GGA-PBEsol gives substitutional Ni on the Ag site in RbAgZnSe2 (rubidium silver zinc selenide) (C2/m) (1 in 6) a M_tot per cell of 1 μ_B and a highest spin moment of any atom of 0.671 μ_B.
HISS predicts that substitutional Cr on the Mg site in magnesium nitride (Ia-3) (1 in 24) has a computed largest energy gap near the Fermi level of 2.330 eV, a computed electronic gap between occupied and empty levels of 2.330 eV, a M_tot per cell of 4 μ_B and a highest spin moment of any atom of 3.132 μ_B. In experiments on undoped Mg3N2 (Ia-3), the band gap is 2.8 eV.
HSE predicts that the (100) surface of Ag2CuSbSe4 (I-42m) (8.6 Å film) (remark: doubtful: it includes the strain energy of another functional's geometry) has a surface energy σ of 0.50 J m⁻².
HSE predicts that the (010) surface of Ba2CN2I2 (C2/m) (7.1 Å film) has a valence band maximum below the vacuum level of 5.57 eV.
r²SCAN gives Pb2SO5 (C2/m) a computed energy band gap of 3.61 eV.
vdW-DF3-opt2 predicts that the (001) surface of titanium diselenide (Fd-3m) (10.0 Å film) has a surface energy σ of 0.55 J m⁻².
r2SCAN+D3(BJ) gives Hg2SeS (P21/m) (remark: doubtful) an E_form of -0.22 eV atom⁻¹.
MACE-MPA-0 (machine-learned potential) gives neutral Ag on the Ni site in NiAgAl3 intermetallic (P3m1) (45-atom cell, from the pure elements) a ΔEf of 1.69 eV.